Calculated properties

* CIN (space group R3m, no. 160), P = 4 GPa: HSE06+D3 calculated direct band gap 5.346 eV, harmonic mean of the directional hole effective masses 2.289 m_0
* InHgTeI (space group P3m1, no. 156): DD-RSH-CAM calculated direct band gap 1.715 eV
* CaPtO3 (space group P6322): HSE06 calculated direct band gap 4.143 eV
* high quartz (SiO2), -2.4% uniaxial strain parallel to [0001]: evGW@r²SCAN calculated direct band gap 10.09 eV; vs lab value: unstrained SiO2 (P42/mnm): optical gap = 8.75 eV (single crystal, 290 K, optical absorption threshold)